chalcopyrite AlAgSe$_2$ [I-42d], under uniaxial strain of -1% in the [100] direction by DFT-PBEsol → lowest optical phonon frequency at Γ (imaginary shown as negative) 24.20 cm^-1
ZrHf$_2$S$_6$ [Cm] by DFT-r2SCAN → lowest optical phonon frequency at Γ (imaginary shown as negative) 59.79 cm^-1, average ε$_∞$ 8.662, static refractive index n(0) averaged over directions 2.943
SnGe$_4$C [I-4m2], pressurized to 2 GPa by DFT (LDA) → lowest optical phonon frequency at Γ (imaginary shown as negative) 54.43 cm^-1
WBaAs$_3$ [C2/m], pressurized to 1.5 GPa by DFT-r2SCAN → lowest optical phonon frequency at Γ (imaginary shown as negative) 51.92 cm^-1
PdIrO$_4$ [Cmmm], under biaxial strain of +0.75% in the (001) plane by DFT-HSE06 → lowest optical phonon frequency at Γ (imaginary shown as negative) 77.69 cm^-1
alpha-B [R-3m], +2.4% biaxial strain in the (0001) plane, other dimensions held by DFT-PBEsol → lowest optical phonon frequency at Γ (imaginary shown as negative) 479.6 cm^-1, average ε$_∞$ 9.442, static refractive index n(0) averaged over directions 3.073, optical birefringence (extraordinary minus ordinary) -0.444; vs measured: unstrained B (beta-rhombohedral, R-3m): electronic permittivity = 8.4 (polycrystal, short-wavelength side of the 21 um absorption band); unstrained B (phase not stated): refractive index = 3.4
tetragonal GaAgS$_2$, under uniaxial strain of -0.75% in the [001] direction by N12 → lowest optical phonon frequency at Γ (imaginary shown as negative) 40.78 cm^-1, average ε$_∞$ 6.335, static refractive index n(0) averaged over directions 2.517; vs measured: unstrained GaAgS2 (I-42d): electronic permittivity = 5.7 (optical reflectivity); unstrained GaAgS2 (chalcopyrite, I-42d): refractive index = 2.4
NbLaSr$_2$O$_6$ [I4/m] by DFT-r2SCAN → lowest optical phonon frequency at Γ (imaginary shown as negative) -127.5 cm^-1, average ε$_∞$ 4.310, static refractive index n(0) averaged over directions 2.076, optical birefringence (extraordinary minus ordinary) 0.032
PdTaS$_2$ [R-3m] by PET-OMat-S (machine-learned potential) → lowest optical phonon frequency at Γ (imaginary shown as negative) 64.79 cm^-1
Mg6S5Te [Cm] by DFT-r2SCAN → lowest optical phonon frequency at Γ (imaginary shown as negative) 51.54 cm^-1, average ε$_∞$ 4.033, static refractive index n(0) averaged over directions 2.008
Cr$_3$N$_2$ [R-3m] by SevenNet-0 (machine-learned potential) → lowest optical phonon frequency at Γ (imaginary shown as negative) 82.57 cm^-1
Ba3Lu4O9 [R-3] by MACE-MPA-0 (machine-learned potential) → lowest optical phonon frequency at Γ (imaginary shown as negative) -79.54 cm^-1
BiAl2SbTe4 [P2/m] by DFT (LDA) → lowest optical phonon frequency at Γ (imaginary shown as negative) 10.10 cm^-1
PbCuRhTi [F-43m] by DFT-HSE06 → lowest optical phonon frequency at Γ (imaginary shown as negative) 107.7 cm^-1
In2SnS5 [P1] by DFT-PBEsol → lowest optical phonon frequency at Γ (imaginary shown as negative) 39.83 cm^-1, average ε$_∞$ 5.945, static refractive index n(0) averaged over directions 2.438
Li$_2$PtSc [P4/mmm], pressurized to 10 GPa by MACE-MPA-0 (machine-learned potential) → lowest optical phonon frequency at Γ (imaginary shown as negative) 95.17 cm^-1
infinite-layer CuBaO$_2$ by MACE-MPA-0 (machine-learned potential) → lowest optical phonon frequency at Γ (imaginary shown as negative) 130.6 cm^-1
Sc2CuAl3 [Cm] by DFT-PBEsol → lowest optical phonon frequency at Γ (imaginary shown as negative) 74.64 cm^-1, electron-phonon coupling strength λ 0.463, electronic mean free path ℓ at room temperature 4.638 nm
SnHf$_2$N [R-3m] by DFT-PBEsol → lowest optical phonon frequency at Γ (imaginary shown as negative) 79.16 cm^-1
Li$_2$Sr$_2$PBi [P-6m2] by DFT-PBEsol → lowest optical phonon frequency at Γ (imaginary shown as negative) 64.33 cm^-1
CaHgI2 [R-3m], +1.5% biaxial strain in the (11-20) plane by DFT-PBEsol → lowest optical phonon frequency at Γ (imaginary shown as negative) 15.63 cm^-1, average ε$_∞$ 4.056, static refractive index n(0) averaged over directions 2.014
ZrS$_2$ [R-3m] by rVV10 → lowest optical phonon frequency at Γ (imaginary shown as negative) 23.73 cm^-1
Pt$_4$La$_4$SbP$_3$ [Imm2] by MACE-MPA-0 (machine-learned potential) → lowest optical phonon frequency at Γ (imaginary shown as negative) 28.85 cm^-1
P [R-3m], pressurized to 2 GPa by PET-OMat-S+D3(BJ) (machine-learned potential) → lowest optical phonon frequency at Γ (imaginary shown as negative) 66.05 cm^-1
B$_7$P$_2$Bi$_3$Sb$_2$ [R3m] by SevenNet-l3i5 (machine-learned potential) → lowest optical phonon frequency at Γ (imaginary shown as negative) 37.54 cm^-1
YScPd2 [Fm-3m] by DFT-PBEsol → lowest optical phonon frequency at Γ (imaginary shown as negative) 70.03 cm^-1, electronic mean free path ℓ at room temperature 6.482 nm
Mg5SSeTe3 [R3m], -0.8% uniaxial strain along [0001] by DFT-r2SCAN → lowest optical phonon frequency at Γ (imaginary shown as negative) 29.44 cm^-1, average ε$_∞$ 4.669, static refractive index n(0) averaged over directions 2.161, optical birefringence (extraordinary minus ordinary) -0.011
In$_6$AsP$_2$Sb$_3$ [C2/m] by PET-OMAD-S (machine-learned potential) → lowest optical phonon frequency at Γ (imaginary shown as negative) 38.95 cm^-1
Al$_3$PAs$_2$ [Imm2], pressurized to 2 GPa by DFT-r2SCAN → lowest optical phonon frequency at Γ (imaginary shown as negative) 101.6 cm^-1, average lattice thermal conductivity at room temperature 59.10 W/(m K), directionally averaged lattice thermal conductivity at room temperature without isotope scattering 59.10 W/(m K)
LiO [P4$_2$/mnm], under uniaxial strain of -1.6% in the [100] direction by DFT-PBEsol → lowest optical phonon frequency at Γ (imaginary shown as negative) 116.6 cm^-1
AlIn$_2$N$_3$ [P-3m1], pressurized to 9 GPa by DFT-PBEsol → lowest optical phonon frequency at Γ (imaginary shown as negative) 122.4 cm^-1, average lattice thermal conductivity at room temperature 13.46 W/(m K), lattice thermal conductivity κ$_⊥$ (normal to c) at room temperature 13.03 W/(m K), c-axis lattice thermal conductivity at room temperature 14.35 W/(m K), directionally averaged lattice thermal conductivity at room temperature without isotope scattering 13.48 W/(m K)
MgZrIrCo [F-43m] by DFT-HSE06 → lowest optical phonon frequency at Γ (imaginary shown as negative) 187.1 cm^-1